Crystal, Symmetry, Case, Theory, Calculated VBM–CBM gap [eV], experiment
AgSrTeF, "P4/nmm, no. 129", -, r2SCANh, 2.4, -
NaVWSbO8, P2, -, r2SCAN+U, 0.8, -
Bi2AgNaO4, "C2, no. 5", -, HSE06, 1.8, -
PdSe2I2Br4, P-1, -, HSE06, 1.9, -
AuRb2I7, "I4/mmm, no. 139", -, HSE06, 1.2, -
Rh3Co, "Pm-3m, no. 221", -, r2SCAN, 0.0, -
rucklidgeite (PbBi2Te4), R-3m, -, HSE06, 0.9, "band gap = 0.23 eV (an indirect gap, at 17 K, by angle-resolved photoemission, on a single crystal)"
NaLuSe2, R-3m, -, HSE06, 2.8, -
Ra2ZnP2, Ibam, -, HSE06, 1.3, -
ScPtP, F-43m, -, HSE06, 0.7, -
NaBC, "P6_3/mmc, no. 194", -, HSE06, 1.5, -
Os7La2, "R-3m, no. 166", no spin, r2SCAN, 0.0, -